Simulation summary

Crystal	Space group	System	Method	Remark	Result	measured
B4SbAsP2	Pm	1/1 superlattice	HSE06 hybrid DFT	-	mean electron mass 0.28 m_e	-
ordered Hf0.5Ti0.5Fe2Al	P4/mmm	1/1 superlattice	DFT (PBEsol)	-	density of states within about 0.4 eV of the Fermi level 0.975 states/eV per atom; spin polarisation near the Fermi level -49.21 %; largest spin moment on one atom 0.541 μB	-
wurtzite GaP	-	-	r2SCAN meta-GGA	-	bulk modulus 89 GPa	GaP (F-43m): bulk modulus = 88.7 GPa
YScC3N6	P21/m	2 + 2 superlattice	PET-OMAD-S (machine-learned potential)	-	shear modulus (Hill average) 47.41 GPa; Young's modulus (Hill average) 124.3 GPa; Poisson's ratio (Hill average) 0.311; longitudinal speed of sound in a polycrystal 7.239 km/s; transverse speed of sound in a polycrystal 3.793 km/s; elastic Debye temperature 557.4 K	-
ordered Ta2Mo0.5W0.5Fe	P4/mmm	2/2 superlattice	DFT-LDA	doubtful: differences from other cells or methods may come from unequal k-meshes, smearings or other settings	largest spin moment on one atom 0.699 μB; magnetocrystalline anisotropy (positive for an easy axis) 0.100 meV/atom; magnetocrystalline anisotropy per volume (positive for an easy axis) 1.075 MJ/m³	-
ZnSnAsP	I2_12_12_1	1/1 superlattice	r2SCAN meta-GGA	-	energy of formation -0.3 eV/atom	-
ordered Cd0.5Hg0.5Ru2P	C2/m	2/2 superlattice	DFT (PBEsol)	-	energy of formation -0.2 eV/atom	-
BaSrCa4SeTe5	C2/m	2 + 2 superlattice	DFT (PBEsol)	-	volume 33 Å³/atom	-
rock salt InSe	-	-	DFT-LDA	-	energy of formation -0.5 eV/atom	InSe (phase not stated): formation enthalpy = -118 kJ/mol, or -0.6115 eV/atom (298.15 K)
Ru3As2	P-3m1	-	HSE06 hybrid DFT	-	volume 15 Å³/atom	-
tetragonal CrB	-	-	PBEsol+DMFT	-	calculated band gap 0.0 eV	CrB (orthorhombic, Bf type, Cmcm): band gap = 0 eV (metallic, no gap)
CaMgPb2P4	I-4	3/3 superlattice	DFT (PBEsol)	-	energy of formation -0.1 eV/atom	-